Calculated properties

RuRhNiAl3 (P4mm), Pb substituting for Al (next to 6 Al, 4 Ni and 4 Ru), 16.7% Pb; WC; density of states within about 0.4 eV of the Fermi energy 0.377 states/eV per atom
ZrSnTe2S2, two-dimensional structure; HSE12s; calculated band-gap energy 0.0 eV
Sc-Ti-Ga compound Sc2TiGa9 (P4/mmm, no. 123), Al_Ga defect (site 4 of 4), 1 in 18; DFT-PBEsol; substitution energy E_sub 0.0 eV
calcium zirconium oxide (Ca2ZrO4) (Pbam, no. 55), (010) surface plane, 19.6 Å film; WC; E_vac − E_VBM 4.6 eV
In3GaTe2Se2 (Pm, no. 6), two-dimensional structure, 1 layer; HSE06+D3; calculated smallest direct gap 1.966 eV
iron aluminum silicide (Fe3Al2Si3) (P-1, no. 2); DFT (LDA); calculated widest gap in the density of states around EF 0.205 eV; calculated occupied-unoccupied gap 0.205 eV; vs lab value: band gap = 0.18 eV (polycrystal, Arrhenius plot of resistivity)
Nb-Mo compound Nb6Mo (C2/m, no. 12), (100) surface plane, 15.3 Å film; r²SCAN+SOC; workfunction 3.9 eV
Mg-Ir-Zn compound MgIr2Zn6 (R-3m, no. 166); DFT-PBEsol; average volume per atom 14 Å³ per atom
Fe-Co-Pt-Ni compound FeCoPt4Ni2 (I4/mmm, no. 139), (100) surface plane, 5.7 Å film; DFT-r2SCAN (remark: doubtful: it includes the strain energy of another functional's geometry); E_surf 2.3 J/m²
Al4AsSb3 (I-42m, no. 121), Sn_Al defect (site 1 of 2), 1 in 16; DFT-r2SCAN; substitution energy E_sub 1.4 eV
gadolinium rhodium silicide (GdRhSi) (Pnma, no. 62); DFT-HSE06 (remark: doubtful: it includes the strain energy of another functional's geometry); formation energy -1.1 eV atom⁻¹
rhodium nickel selenide (RhNi3Se8) (P-3m1, no. 164); DFT (LDA); density of states within about 0.4 eV of the Fermi energy 0.433 states/eV per atom
Co4Pt3Pd2Ni (P4/mmm); EAM (force field); bulk elastic modulus 211 GPa
calcium lanthanum silicide (CaLa2Si2) (P4/mbm, no. 127), neutral B_i defect, 30-atom cell, from the pure elements; DFT-PBEsol; ΔEf 1.0 eV
WSi2C3 (Imm2, no. 44), (100) surface plane, 6.1 Å film; DFT-r2SCAN; E_surf 2.0 J/m²
Ti2MoPd (Fm-3m), neutral Pd-on-Ti antisite, 32-atom cell, from the pure elements; DFT-HSE06 (remark: doubtful: it includes the strain energy of another functional's geometry); ΔEf 1.3 eV
Ge2Si5C (I-4, no. 82); PBE0; calculated band-gap energy 1.5 eV
tantalum molybdenum oxide (TaMoO4) (Cmmm, no. 65); DFT-PBEsol; bulk elastic modulus 269 GPa
NbOBr2 (C2), sheet, 1 layer; r²SCAN+D3(BJ)-ATM; cleaving energy 0.2 J/m²
magnesium tin selenide (Mg3SnSe4) (I-42m, no. 121); DFT-PBEsol; average volume per atom 29 Å³ per atom
V-Zn compound V7Zn (R-3m, no. 166); OFR2; density of states within about 0.4 eV of the Fermi energy 1.198 states/eV per atom
Cs2NaAsBr6 (Fm-3m), neutral H interstitial, 30-atom cell; DFT-PBEsol (remark: doubtful: the moment doesn't fit the electron count, so bands are partly filled on this k-mesh); total spin magnetic moment of the cell 0.855 Bohr magnetons; maximum site-projected spin moment 0.185 Bohr magnetons
HfPdCu (I4mm), (110) surface, 14.3 Å film; DFT-HSE06; workfunction 4.4 eV
AgBSe2 (I-42d, no. 122); DFT-r2SCAN; electron effective mass 0.22 m₀
lanthanum bismuth selenide (La3BiSe2) (P-3m1, no. 164), (10-10) surface plane, 7.6 Å film; DFT-HSE06 (remark: doubtful: the gap is so narrow that the bands may be crossed or inverted); calculated band-gap energy 0.0 eV
Mg2PtAg3O6, (010) film, about 14 Å thick ({11-20} on the underlying hexagonal axes), with Ba for the outermost Mg; DFT-HSE06; workfunction 3.1 eV
A15 Mo3Si (Pm-3n); DFT-r2SCAN; density of states within about 0.4 eV of the Fermi energy 0.463 states/eV per atom
TaNb3Pt12 (Fmm2); PET-OMat-S (machine-learned potential); average volume per atom 16 Å³ per atom
La-Zn-Ga compound LaZn5Ga7 (C2, no. 5), neutral O_i defect, 26-atom cell; DFT-r2SCAN; density of states within about 0.4 eV of the Fermi energy 0.338 states/eV per atom
BaYCuNiO5 (P4mm, no. 99), neutral V_Y defect, 36-atom cell, from the pure elements; DFT-PBEsol; ΔEf 10.5 eV
tetragonal SrHfO3, Ti_Hf defect, 1 in 6; DFT-HSE06 (remark: doubtful: it includes the strain energy of another functional's geometry); substitution energy E_sub 1.3 eV
In2TeSe (Cm, no. 8), two-dimensional structure, 1 layer; DFT (LDA); electron effective mass 0.31 m₀